DFT results

crystal & symmetry & system & functional & result & experiment \\
\hline
rocksalt zinc oxide & Fm-3m, #225 & - & LDA & volume 9.3 Å³ per atom & ZnO (P63mc): volume = 11.90 Å³/atom (298 K, diffraction) \\
Ag2AlGaSe4 & I-4 & - & r²SCAN & hole mass (harmonic mean over directions) 0.382 m_e & - \\
In$_{3}$AlGa$_{2}$P$_{3}$As$_{3}$ & P31m, #157 & P31m atomic arrangement with 33% mixed pairs & PBE & density 4.582 g/cm³; mean distance to the nearest neighbour 2.506 Å; lattice constant a 7.127 Å; lattice constant c 13.65 Å & - \\
MoS2 & - & sheet & PBE0@PBE & electron affinity 3.45 eV & - \\